First-principles data

| crystal | space group | case | observed | functional | remark | result |
|---|---|---|---|---|---|---|
| BaNiBr6 | R-3m | - | - | PBEsol+DMFT | - | largest lasting moment of a d shell in the paramagnet 0.071 μB; largest instantaneous moment of a d shell 1.064 μB |
| CS2 | P4_2/mnm | - | - | r2SCAN+D3(BJ) | - | shear modulus (Hill average) 2.05 GPa; Young's modulus (Hill average) 5.46 GPa; elastic constant C11 5.99 GPa; elastic constant C12 4.85 GPa; elastic constant C13 4.81 GPa |
| Co6Mg3Al2Si | Immm | at 1.5 GPa | - | HSEsol | - | density of states within about 0.4 eV of the Fermi level 0.201 states/eV per atom |
| La4Te3 | R-3m | - | - | LDA | - | density of states within about 0.2 eV of the Fermi level 1.111 states/eV per atom |
| Au6CuAl2 | C2/m | - | - | EAM (force field) | - | volume 16.7 Å³/atom |
| Ti3Te | Pm-3n | +2% uniaxial strain along [001], other dimensions held | - | WC | - | density of states within about 0.2 eV of the Fermi level 1.549 states/eV per atom |
| NbMoCo10 | R-3 | - | - | BEEF-vdW | - | formation energy 0.05 eV/atom |
| ZnGeP2 | Fdd2 | - | ZnGeP2 (I-42d): volume = 20.05 Å³/atom (diffraction) | AM05 | - | volume 19.9 Å³/atom |
| C2H4N2O2 | P2_1/c | at 1.5 GPa | - | LDA | - | hole mass (harmonic mean over directions) 2.508 m_e |
| Ge2N2O | Cmc2_1 | - | volume = 13.68 Å³/atom (diffraction) | MACE-MPA-0+D3(BJ) (machine-learned potential) | - | volume 13.8 Å³/atom |
| Pd4Mg3Al | P4/mmm | P4/mmm order with 33% unlike pairs | - | mBEEF | - | density of states within about 0.4 eV of the Fermi level 0.350 states/eV per atom |
| Pb2Sn2AsSb3 | C2/m | - | - | LDA | - | calculated band gap 0.00 eV |
| Ba2CuPd3Zn4 | C222 | - | - | PBEsol | - | density of states within about 0.2 eV of the Fermi level 0.472 states/eV per atom |
| MnAl2HfO6 | R3 | - | - | PBEsol+DMFT | not the ground state | largest lasting moment of a d shell in the paramagnet 4.849 μB; largest instantaneous moment of a d shell 4.864 μB |
| SnZn3S2Se2 | Cmm2 | - | - | r2SCAN | - | mean electron effective mass 0.29 m_e |
| CrFe2Te4 | C2/m | - | - | PBEsol+DMFT | - | largest lasting moment of a d shell in the paramagnet 2.693 μB; largest instantaneous moment of a d shell 3.111 μB |